DFT results

## ordered Ga0.25In0.75N [P3m1, no. 156]
vdW-DF-cx results
volume per atom: 15.0 Å³ per atom

## WMo5N6 [C2/m]
LDA results
remark: doubtful: it includes the strain energy of another functional's geometry
formation energy from the elements: -1.05 eV per atom

## calcite-type sodium nitrate, uniaxially strained by +1% along [11-20]
HSE06@PBE results
calculated energy gap: 5.22 eV

## KLiS [P63/mmc]
r2SCANh results
calculated energy gap: 4.10 eV

## CoFe3V5Sb4 [R3m, no. 160]
PBE results
magnetic moment: 0.00 Bohr magnetons per atom

## ordered PbSe0.6Te0.4 [C2/m, no. 12], +1% equibiaxial strain in (001)
PBEsol results
volume per atom: 30.7 Å³ per atom

## gallium antimonide-I
PBE results
remark: without LO-TO splitting
highest Γ-point phonon frequency: 209 1/cm
observed: highest zone-centre phonon = 225.6 cm⁻¹ (zinc blende, Raman scattering)

## GeSiO4 [Cmmm], +4.5% shear strain between [010] and [100]
HSE06@PBE results
calculated energy gap: 4.67 eV

## TlMnF3 [Pm-3m]
LDA results
magnetic moment: 0.00 Bohr magnetons per atom

## InAlAsBi [Pm, no. 6], using the InAlAsSb cell parameters
SevenNet-0 (machine-learned potential) results
lowest Γ-point phonon frequency excluding acoustic modes (imaginary reported as negative): 32.93 1/cm

## ordered Mg0.5Zn0.5Se [P3m1, no. 156], under uniaxial strain of +2.25% in the [11-20] direction, other dimensions fixed
RPBE+D3 results
hole conductivity effective mass (directional harmonic mean): 0.382 m0

## Sn2PdAg5 [Pmm2, no. 25]
LDA results
volume per atom: 17.3 Å³ per atom